First-principles data

Task: estimate the band alignment in G0W0 (on r2SCAN's bands) result for Be$_{2}$MgTe$_{3}$(101) [Cc] (atoms: as cut).
Answer: IP (G0W0) 6.07 eV and electron affinity χ at the G_0W_0 level 2.73 eV

Task: estimate the band alignment in G0W0 (on r2SCAN's bands) result for zinc monoarsenide(001) [Pbca] (remark: about 0.4 eV less on a face of like energy).
Answer: IP (G0W0) 5.16 eV and electron affinity χ at the G_0W_0 level 4.28 eV

Q: What does band alignment in G0W0 (on r2SCAN's bands) give for the (100) surface of TbAsO4 [I41/amd] (remark: 4f levels left out)?
A: The IP (G0W0) is 9.80 eV and the G0W0 electron affinity of the most stable surface is 2.58 eV.

Task: estimate the band alignment in G0W0 (on r2SCAN's bands) result for tetragonal germanium disulfide(110) [I$\bar{4}$2d].
Answer: IP (G0W0) 7.53 eV and G0W0 electron affinity of the most stable surface 3.45 eV

Task: estimate the band alignment in G0W0 (on r2SCAN's bands) result for DyTlTe$_{4}$(001) [P4/nbm] (remark: 4f levels left out).
Answer: IP (G0W0) 4.10 eV and electron affinity χ at the G_0W_0 level 3.35 eV

Q: What does band alignment in G0W0 (on r2SCAN's bands) give for ordered Hg$_{0.75}$Zn$_{0.25}$S(100) [P$\bar{4}$3m]?
A: The IP (G0W0) is 6.30 eV.

Task: estimate the band alignment in G0W0 (on r2SCAN's bands) result for zinc-blende ZnS(110) [F$\bar{4}$3m].
Answer: IP (G0W0) 7.31 eV, electron affinity χ at the G_0W_0 level 3.54 eV, hole barrier height Φ$_{h}$ from rutile-phase TiO$_{2}$ (G0W0) -0.86 eV, minimum band offset relative to rutile TiO$_{2}$ (G0W0) -0.86 eV and CBO vs rutile TiO$_{2}$ (G0W0, most stable facet) 1.25 eV
In the lab, the (110) surface of ZnS (F-43m) shows an ionisation energy of 7.5 eV ((110) face, photoemission) and an electron affinity of 3.8 eV ((110) face, photoemission ionisation energy minus band gap).

Q: What does G₀W₀@r2SCAN, with the vacuum from r2SCAN give for ordered Sc$_{0.5}$In$_{0.5}$N(110) [Pmc2$_{1}$]?
A: The IP (G0W0) is 5.56 eV and the electron affinity χ at the G_0W_0 level is 2.78 eV.

Q: What does band alignment in G0W0 (on r2SCAN's bands) give for the (100) surface of PbPo [Fm-3m]?
A: The IP (G0W0) is 5.25 eV, the electron affinity χ at the G_0W_0 level is 4.52 eV, the G₀W₀ hole barrier Φ$_{h}$ from Si at the lowest-energy surface is -0.69 eV, the lower of the G0W0 electron and hole injection barriers from silicon is -0.69 eV and the G0W0 conduction band offset at the most stable surface relative to silicon is 0.10 eV.

Task: estimate the band alignment in G0W0 (on r2SCAN's bands) result for MoMg$_{3}$O$_{6}$(11$\bar{2}$0) [R3] (remark: from the mean of two faces 0.3 eV apart; a learned potential puts a cut that couldn't be used 0.39 J/m² lower).
Answer: IP (G0W0) 8.84 eV and G0W0 electron affinity of the most stable surface 4.34 eV

Q: What does band alignment in G0W0 (on r2SCAN's bands) give for C$_{6}$Te$_{2}$F$_{12}$(011) [P2$_{1}$/c] (remark: about 0.4 eV less on a face of like energy)?
A: The IP (G0W0) is 8.14 eV and the G0W0 electron affinity of the most stable surface is 3.31 eV.

Q: What does band alignment in G0W0 (on r2SCAN's bands) give for the (110) surface of Al2SbP [I-42d]?
A: The IP (G0W0) is 6.10 eV, the electron affinity χ at the G_0W_0 level is 4.04 eV, the VBO for holes coming from InP (G₀W₀, most stable face) is 0.12 eV, the G0W0 limiting barrier height from InP is 0.12 eV and the E$_{CBM}$ − E$_{CBM}$(InP) for the most stable facet in G₀W₀ is 0.50 eV.

Q: What does band alignment in G0W0 (on r2SCAN's bands) give for the (0001) surface of Bi2SeS2 [R-3m]?
A: The IP (G0W0) is 6.86 eV and the G0W0 electron affinity of the most stable surface is 5.51 eV.

Q: What does band alignment in G0W0 (on r2SCAN's bands) give for Pb$_{2}$IBrF$_{2}$(110) [P4mm]?
A: The IP (G0W0) is 7.43 eV and the G0W0 electron affinity of the most stable surface is 3.62 eV.

Task: estimate the band alignment in G0W0 (on r2SCAN's bands) result for Ga$_{4}$Sr$_{3}$O$_{9}$(100) [P$\bar{1}$].
Answer: IP (G0W0) 7.08 eV and electron affinity χ at the G_0W_0 level 1.53 eV

Q: What does band alignment in G0W0 (on r2SCAN's bands) give for Ge$_{3}$As$_{2}$Te$_{6}$(0001) [R$\bar{3}$m]?
A: The IP (G0W0) is 4.88 eV and the G0W0 electron affinity of the most stable surface is 4.61 eV.

Task: estimate the band alignment in G0W0 (on r2SCAN's bands) result for beta-strontium orthosilicate(001) (atoms: as cut).
Answer: IP (G0W0) 5.79 eV and electron affinity χ at the G_0W_0 level -1.81 eV

Task: estimate the band alignment in G0W0 (on r2SCAN's bands) result for Zn$_{2}$MgTe$_{3}$(010) [Cc].
Answer: IP (G0W0) 6.56 eV, electron affinity χ at the G_0W_0 level 3.64 eV, VBO for holes coming from CdTe (G₀W₀, most stable face) 0.27 eV, G0W0 limiting barrier height from CdTe 0.27 eV and E$_{CBM}$ − E$_{CBM}$(CdTe) for the most stable facet in G₀W₀ 0.85 eV

Task: estimate the band alignment in G0W0 (on r2SCAN's bands) result for the (001) surface of La2Zr3O9 [C2/m] (remark: a learned potential puts a cut that couldn't be used 0.25 J/m² lower; the crystal distorts in a learned potential).
Answer: IP (G0W0) 7.74 eV, electron affinity χ at the G_0W_0 level 2.43 eV, hole barrier height Φ$_{h}$ from rutile-phase TiO$_{2}$ (G0W0) -0.44 eV, minimum band offset relative to rutile TiO$_{2}$ (G0W0) -0.44 eV and CBO vs rutile TiO$_{2}$ (G0W0, most stable facet) 2.36 eV

Q: What does band alignment in G0W0 (on r2SCAN's bands) give for the (001) surface of Bi2O2Se [I4/mmm] (remark: about 1.1 eV less on a face of like energy)?
A: The IP (G0W0) is 6.11 eV, the electron affinity χ at the G_0W_0 level is 4.87 eV and the depth of the G₀W₀ valence band maximum below the water oxidation level at pH 7 is 0.85 eV.
As measured, Bi2O2Se (I4/mmm) has an ionisation energy of 5.1 eV (n-type, valence band level).

Task: estimate the band alignment in G0W0 (on r2SCAN's bands) result for In$_{4}$CdAs$_{4}$Se(01$\bar{1}$20) [R3m].
Answer: IP (G0W0) 5.62 eV and G0W0 electron affinity of the most stable surface 5.28 eV

Task: estimate the G₀W₀@r2SCAN, with the vacuum from r2SCAN result for V$_{4}$Ba$_{3}$O$_{13}$(11$\bar{1}$) [C2/c].
Answer: IP (G0W0) 7.94 eV and electron affinity χ at the G_0W_0 level 2.47 eV

Task: estimate the band alignment in G0W0 (on r2SCAN's bands) result for pyrochlore terbium titanate(211) (remark: 4f levels left out).
Answer: IP (G0W0) 7.68 eV and electron affinity χ at the G_0W_0 level 2.86 eV

Q: What does band alignment in G0W0 (on r2SCAN's bands) give for the (10-14) surface of Cs3(CO3)Cl [R-3c]?
A: The IP (G0W0) is 5.95 eV and the G0W0 electron affinity of the most stable surface is -0.47 eV.